First-principles data

| Compound | Symmetry | Case | Functional | Remark | Result | experiment |
|---|---|---|---|---|---|---|
| WPt2Al4 | R-3m | - | mBEEF | - | electronic DOS in a window of about ±0.4 eV centered on the Fermi energy 0.592 states/eV per atom | - |
| Ni2Sc7Te2 | Imm2 | - | optPBE-vdW | - | electronic DOS in a window of about ±0.4 eV centered on the Fermi energy 0.960 states/eV per atom | - |
| As4Ga3P2Sb3 | P3m1 | - | mTASK | - | electronic DOS in a window of about ±0.4 eV centered on the Fermi energy 0.225 states/eV per atom | - |
| La4IrO7 | C2/m | - | DFT-LDA | - | electronic DOS in a window of about ±0.4 eV centered on the Fermi energy 0.239 states/eV per atom | - |
| C6Mo2NbSi3 | P3m1 | - | revTPSS | - | electronic DOS in a window of about ±0.4 eV centered on the Fermi energy 0.355 states/eV per atom | - |
| AgAsNP | C2 | ordered, space group C2, 50% unlike pairs | r2SCAN meta-GGA | doubtful: the cells may differ in a second way, such as a distortion that only some of them made, so their differences needn't come from the stated change | electronic DOS in a window of about ±0.4 eV centered on the Fermi energy 0.227 states/eV per atom; energy relative to the I212121 ordering 108.4 meV/atom | - |
| Sr4Ni3PdIn4 | Pm | +1% biaxial strain in the (010) plane | r2SCAN meta-GGA | - | electronic DOS in a window of about ±0.4 eV centered on the Fermi energy 0.603 states/eV per atom; average of the two in-plane principal stresses (tension taken as positive) 0.667 GPa | - |
| Ru4SiGe | Pmn21 | - | LAK | - | electronic DOS in a window of about ±0.4 eV centered on the Fermi energy 0.763 states/eV per atom | - |
| MoSe8Ta2W | P-6m2 | - | r2SCAN+rVV10 | - | electronic DOS in a window of about ±0.4 eV centered on the Fermi energy 0.348 states/eV per atom | - |
| Ba3CoV2O9 | P-3m1 | - | DFT-LDA | - | electronic DOS in a window of about ±0.4 eV centered on the Fermi energy 0.214 states/eV per atom; spin polarization ratio near the Fermi energy -94.72 %; max. atomic spin moment m_s 2.496 μ_B | - |
| AgF6Hf | I4/mmm | - | r2SCAN-L | - | electronic DOS in a window of about ±0.4 eV centered on the Fermi energy 0.537 states/eV per atom | - |
| CrInAl2 | I4/mmm | - | DFT-LDA | - | electronic DOS in a window of about ±0.4 eV centered on the Fermi energy 0.404 states/eV per atom; max. atomic spin moment m_s 2.206 μ_B | - |
| AlRu3SnY | P63/mmc | +3.6% (0001) biaxial strain | r2SCAN meta-GGA | - | electronic DOS in a window of about ±0.4 eV centered on the Fermi energy 1.045 states/eV per atom; strain energy per atom 34.80 meV/atom; average of the two in-plane principal stresses (tension taken as positive) 7.907 GPa | - |
| Co5Pb | Cmmm | in the ferromagnetic phase | mBEEF | - | electronic DOS in a window of about ±0.4 eV centered on the Fermi energy 0.580 states/eV per atom; spin polarization ratio near the Fermi energy -39.55 %; max. atomic spin moment m_s 1.696 μ_B | - |
| Ag3LaO4 | Pm-3n | in the unit cell of LaCu3O4 | HSE12s | - | electronic DOS in a window of about ±0.4 eV centered on the Fermi energy 0.255 states/eV per atom | - |
| Ag3Hf3Hg2MgTi3 | Cmm2 | - | optPBE-vdW | - | electronic DOS in a window of about ±0.4 eV centered on the Fermi energy 0.671 states/eV per atom | - |
| MoO8Tl2W | Cmmm | - | r2SCAN meta-GGA | - | electronic DOS in a window of about ±0.4 eV centered on the Fermi energy 0.293 states/eV per atom; energy relative to the Immm ordering 2.920 meV/atom | - |
| CoRh2Te2Se2 | Imma | - | r2SCAN+rVV10 | doubtful: the average over energy may be far from the value at the Fermi level itself, and can even change the other way | electronic DOS in a window of about ±0.4 eV centered on the Fermi energy 0.608 states/eV per atom | - |
| FeRuZn6 | Cmcm | +1.5% shear deformation between [010] and [001] | DFT (PBEsol) | - | electronic DOS in a window of about ±0.4 eV centered on the Fermi energy 0.360 states/eV per atom; max. atomic spin moment m_s 2.059 μ_B; strain energy per atom 0.800 meV/atom; stress in shear 1.313 GPa | - |
| Ti5Co2 | C2/c | +2% uniaxial strain along [010], other dimensions held | DFT (PBEsol) | doubtful: the average over energy may be far from the value at the Fermi level itself, and can even change the other way | electronic DOS in a window of about ±0.4 eV centered on the Fermi energy 1.130 states/eV per atom | - |
| Pd5Al3 | Cmmm | - | DFT (PBEsol) | - | electronic DOS in a window of about ±0.4 eV centered on the Fermi energy 0.320 states/eV per atom | - |
| CoO6RuSr | P-31m | - | BEEF-vdW | - | electronic DOS in a window of about ±0.4 eV centered on the Fermi energy 0.560 states/eV per atom; spin polarization ratio near the Fermi energy -33.36 %; max. atomic spin moment m_s 1.078 μ_B | - |
| Se8TaW3 | Pmm2 | -0.8% (010) biaxial strain | r2SCAN+D3(BJ) | doubtful: the average over energy may be far from the value at the Fermi level itself, and can even change the other way | electronic DOS in a window of about ±0.4 eV centered on the Fermi energy 0.259 states/eV per atom | - |
| Ca2Ni11PdTa2 | I4/mmm | - | BEEF-vdW | - | electronic DOS in a window of about ±0.4 eV centered on the Fermi energy 0.845 states/eV per atom | - |
| niobium(IV) selenide | P63/mmc | -3% (0001) biaxial strain | rev-vdW-DF2 | - | electronic DOS in a window of about ±0.4 eV centered on the Fermi energy 0.596 states/eV per atom; strain energy per atom 23.61 meV/atom; average of the two in-plane principal stresses (tension taken as positive) -6.042 GPa | - |
| Si3Zr | Pm-3m | - | DFT (PBEsol) | - | electronic DOS in a window of about ±0.4 eV centered on the Fermi energy 0.501 states/eV per atom; G_VRH 47.48 GPa; VRH Young's modulus 126.2 GPa; Poisson's ratio (Hill) 0.329; polycrystalline P-wave velocity 6.277 km/s; transverse acoustic velocity v_T in polycrystalline form 3.168 km/s | - |
| WNbCN | P4/mmm | - | DFT (PBEsol) | - | electronic DOS in a window of about ±0.4 eV centered on the Fermi energy 0.507 states/eV per atom | - |
| FePd8Cu2 | C2/m | +1% biaxial strain in the (001) plane | HSE06 hybrid DFT | - | electronic DOS in a window of about ±0.4 eV centered on the Fermi energy 0.390 states/eV per atom; spin polarization ratio near the Fermi energy -47.85 %; max. atomic spin moment m_s 3.871 μ_B | - |
| Pt5Ni7 | P2 | - | EV93 | - | electronic DOS in a window of about ±0.4 eV centered on the Fermi energy 1.311 states/eV per atom; spin polarization ratio near the Fermi energy -57.98 %; max. atomic spin moment m_s 0.834 μ_B | - |
| Al3NiPdPtZr3 | P-62m | - | TPSS | - | electronic DOS in a window of about ±0.4 eV centered on the Fermi energy 0.503 states/eV per atom | - |
| Mn3Si2Te6 | P-31c | at 6 GPa | DFT-LDA | not the ground state | electronic DOS in a window of about ±0.4 eV centered on the Fermi energy 0.700 states/eV per atom; spin polarization ratio near the Fermi energy -22.26 %; max. atomic spin moment m_s 3.127 μ_B | Mn3Si2Te6 (P-31c) at ambient pressure: ordered moment 4.55 μB (for Mn, neutron diffraction) |
| AgCa4Mg3Sr4 | P1 | under 1 GPa pressure | vdW-DF-C09 | doubtful: the cells may differ in a second way, such as a distortion that only some of them made, so their differences needn't come from the stated change | electronic DOS in a window of about ±0.4 eV centered on the Fermi energy 0.940 states/eV per atom | - |